{"compound": "CeNi2Si2(103) surface", "space_group": "#139", "method": "r2SCAN", "WF [eV]": 3.8}
{"compound": "WMo7N12", "space_group": "#8", "method": "r2SCAN", "formation enthalpy [eV per atom]": -0.5}
{"compound": "Os2TaAl(211) surface", "space_group": "#225", "method": "r2SCAN", "WF [eV]": 4.3}
{"compound": "Mg4Ga3B6(0001) surface", "space_group": "#166", "method": "r2SCAN", "WF [eV]": 4.6}
{"compound": "zavaritskite (bismuth oxide fluoride)", "expt.": "volume 14.57 Å³/atom (diffraction)", "method": "optB86b-vdW", "average volume per atom [Å^3/atom]": 15}
{"compound": "LiY2Ru(210) surface", "space_group": "#225", "method": "r2SCAN+rVV10", "surface energy γ [J/m²]": 1.3}
{"compound": "BeAl3As3I2", "space_group": "#20", "method": "HSE06+D3", "formation enthalpy [eV per atom]": -0.5}
{"compound": "CsCu4Se3", "space_group": "#123", "method": "r2SCAN", "formation enthalpy [eV per atom]": -0.5}
{"compound": "Zr12P13Se11", "space_group": "#25", "method": "r2SCAN+rVV10", "average volume per atom [Å^3/atom]": 18}
{"compound": "Gd5Pd2Bi", "space_group": "I4/mcm", "method": "PBEsol", "f → unoccupied band transition energy within Hubbard-I [eV]": 7.8}
{"compound": "CuKrI(102) surface", "space_group": "#129", "method": "r2SCAN+D4", "surface energy γ [J/m²]": 0.1}
{"compound": "Y2IrSn", "space_group": "#225", "method": "r2SCAN+rVV10", "density [g cm⁻³]": 8.86, "formation energy ΔEcp relative to the most competing phases [meV/atom]": 217, "cohesive energy per atom [eV per atom]": 5.61, "total density of states (TDOS) at EF [per eV per atom]": 0.65}
{"compound": "C: diamond with 1 C and 3 H added, in charge state +1, structure c84d30", "method": "PBEsol", "E_rel (start = 0) [eV]": -0.54}
{"compound": "La2ON", "space_group": "#166", "method": "r2SCAN", "formation enthalpy [eV per atom]": -2.4}
{"compound": "Rb2MoO4", "space_group": "Pnma", "expt.": "Rb2MoO4 (C2/m): formation enthalpy -1493.7 kJ/mol, or -2.2116 eV/atom", "method": "r2SCAN", "formation enthalpy [eV per atom]": -2.3}
{"compound": "LaAuSn(10-13) surface", "space_group": "#186", "method": "r2SCAN+rVV10", "surface energy γ [J/m²]": 1.2}
{"compound": "ZrGa2", "space_group": "#63", "method": "r2SCAN", "density [g cm⁻³]": 6.99, "cohesive energy per atom [eV per atom]": 4.28, "total density of states (TDOS) at EF [per eV per atom]": 0.47}
{"compound": "zinc phosphorus trisulfide", "space_group": "#12", "expt.": "band gap 3.4 eV", "method": "rev-vdW-DF2", "computed bandgap energy [eV]": 1.9}
{"compound": "BaLa3Ga5Al", "space_group": "#38", "method": "r2SCAN", "formation enthalpy [eV per atom]": -0.7}
{"compound": "CaIr3P2", "space_group": "#74", "method": "r2SCAN", "formation enthalpy [eV per atom]": -0.7}
{"compound": "10-µm-thick 2H-AlGaN2 drift layer doped to 2.3 × 10¹⁶ cm⁻³", "method": "PBEsol", "mixing enthalpy ΔH_mix relative to the binaries [meV/atom]": 7.9}
{"compound": "LiMgAlF6", "space_group": "#146", "method": "r2SCAN", "density [g cm⁻³]": 2.92, "cohesive energy per atom [eV per atom]": 4.99}
{"compound": "BaLa2Cu2O6", "space_group": "I4/mmm", "method": "r2SCAN", "average volume per atom [Å^3/atom]": 14}
{"compound": "SiOS", "space_group": "#19", "system": "point defect F_O", "method": "the study of a defect in HSE06 (on r2SCAN+rVV10's structures)", "donor ionization energy (HSE06) [eV]": 2.58, "defect acceptor charge transition level (CTL) relative to EV from the HSE06 hybrid functional [eV]": 3.03, "HSE06 energy separation between the deepest defect level and the nearest band edge [eV]": 2.58}
{"compound": "CsSb2F7", "space_group": "#15", "method": "r2SCAN", "magnetization M [μ_B/atom]": 0.0}
{"compound": "Ag3NbS4", "space_group": "#215", "method": "HSE06", "computed lowest direct bandgap [eV]": 2.89}
{"compound": "Be7Te5Se2", "space_group": "#4", "method": "DD-r2SCANH with spin-orbit coupling", "DD-r2SCANH minimum direct gap minus fundamental gap [eV]": 0.14}
{"compound": "lithium hydride", "space_group": "#225", "method": "HSE06", "computed bandgap energy [eV]": 4.0}
{"compound": "Li3Sc(BO3)2", "space_group": "#14", "method": "r2SCAN", "formation enthalpy [eV per atom]": -2.8}
{"compound": "HgZrTe2", "space_group": "#164", "method": "r2SCAN+rVV10", "density [g cm⁻³]": 7.04, "formation energy ΔEcp relative to the most competing phases [meV/atom]": 71, "cohesive energy per atom [eV per atom]": 3.65, "total density of states (TDOS) at EF [per eV per atom]": 0.20}
{"compound": "Cd(OH)2·H2O", "space_group": "#11", "method": "r2SCAN+U, scaled to measurement", "r²SCAN+U emission energy Eem of Mn²⁺ [eV]": 1.72}
{"compound": "SrPtP(110) surface", "space_group": "#198", "method": "RPBE", "DFT-RPBE adsorption energy Ead of molecularly adsorbed N2 [eV]": -0.14}